Simulation summary

According to DFT (r2SCAN), hexagonal ScAg2 (P6/mmm, No. 191) (under an applied pressure of 3 GPa) has a density of states within about 0.2 eV of the Fermi energy of 0.844 states/eV per atom and an average electron speed at the Fermi level of 4.309 10⁵ m/s.
As measured, unstrained SiO2 (P3121) has a volume of 12.58 Å³/atom (diffraction). According to PET-OMat-S (machine-learned potential), alpha-quartz SiO2 (P3221, No. 154) (under biaxial strain of -1% in the (0001) plane) has a volume of 13 Å3/atom.
According to DFT (LDA), InGaAsSb (Pmm2) has a volume of 28 Å3/atom.
At the DFT (PBE) level, cubic Mo3Ni3B (Fd-3m, No. 227) shows a volume of 12 Å3/atom.
In the lab, In0.75Al0.25P (alloy, P63mc) shows a band gap of 2.05 eV (nanostructure, 300 K, cathodoluminescence). At the PBE0@PBE level, cubic ordered In0.75Al0.25P (P-43m, No. 215) (under biaxial strain of +2.4% in the (001) plane) shows a calculated E_gap of 2.2 eV.
At the DFT (r2SCAN) level, orthorhombic Cd3BeZnSeTe4 (C222, No. 21) shows a CBM effective mass of 0.13 mₑ.
As measured, SrTiO3 (isometric, Pm-3m) has a density of 5.13 g/cm³ (single crystal). According to DFT (PBE), SrTiO3 (P63/mmc) has a cell length a of 5.626 Å, a length of lattice vector c of 13.86 Å, a mass per unit volume of 4.810 g cm⁻³, an avg. NN distance rNN of 2.101 Å, a smallest first-neighbour distance of strontium of 2.659 Å and a distance from Sr to its farthest first-shell neighbor of 2.831 Å.
At the DFT (LDA) level, trigonal PbHfCSn (P3m1, No. 156) (remark: doubtful: it includes the strain energy of another functional's geometry) shows an enthalpy of formation of 0.3 eV/atom.
According to DFT (PBEsol), CaPd2As2 (I4/mmm) (on the lattice of LaPd2As2) has a density of states within about 0.2 eV of the Fermi energy of 0.415 states/eV per atom.
At the vdW-DF level, trigonal ZrWAg2S4 (P3m1, No. 156) shows an enthalpy of formation of -0.8 eV/atom.
At the DFT (LDA) level, NaAu2N (P4/mmm) shows a volume of 20 Å3/atom.
At the DFT (PBEsol) level, TaNb3O8 (Cmmm) shows a distance from O to its farthest first-shell neighbor of 2.089 Å.